Computed values

With r²SCAN+U, we obtain for CaCo3As8O16 [P-4n2] a volume of 15 Å³ per atom.

Calculations on NbCo4In [F-43m] with DFT-r2SCAN yield a volume of 13 Å³ per atom.

With DFT-PBEsol, we obtain for Zr7Pb3C4H4 [R-3m] a volume of 15 Å³ per atom.

With DFT-r2SCAN, we obtain for K6Hf12N17 [P2/m] a volume of 14 Å³ per atom.

With DFT-PBEsol, we obtain for La5CuSb3 [P63/mcm] a volume of 29 Å³ per atom.

With r²SCAN+U+rVV10, we obtain for CaNi4O8 [R-3m] a volume of 12 Å³ per atom.

Calculations on NaHf2N3 [P-3m1] with DFT-r2SCAN yield a volume of 13 Å³ per atom.

Experimentally, ScBO3 (R-3c) has a volume of 9.93 Å³/atom (diffraction). With DFT-PBEsol, we obtain for calcite-type ScBO3 [R-3c] a volume of 10 Å³ per atom.

With r²SCANh, we obtain for RhTa7Nb7ReO40 [Cm] a volume of 18 Å³ per atom.

With DFT-r2SCAN, we obtain for TiNiAl5 [P4/mmm] a volume of 15 Å³ per atom.

Calculations on KPdNb3O9 [Pnc2] with DFT-r2SCAN yield a volume of 13 Å³ per atom.

With r²SCAN+rVV10, we obtain for RaSnO3 [P63/mmc] a volume of 15 Å³ per atom.

Calculations on Ba2In2Te3 [R-3m] with r²SCAN+rVV10 yield a volume of 38 Å³ per atom.

With r²SCAN+U, we obtain for Sr3Cu2Mo4O16 [P-1] a volume of 14 Å³ per atom.

As measured, In2Si2O7 (C2/m) has a volume of 11.89 Å³/atom (300 K, diffraction). With DFT-HSE06, we obtain for In2Si2O7 [C2/m] a volume of 12 Å³ per atom.

Calculations on Zr5TiMo12O47Se [Cm] with r²SCAN+rVV10 yield a volume of 15 Å³ per atom.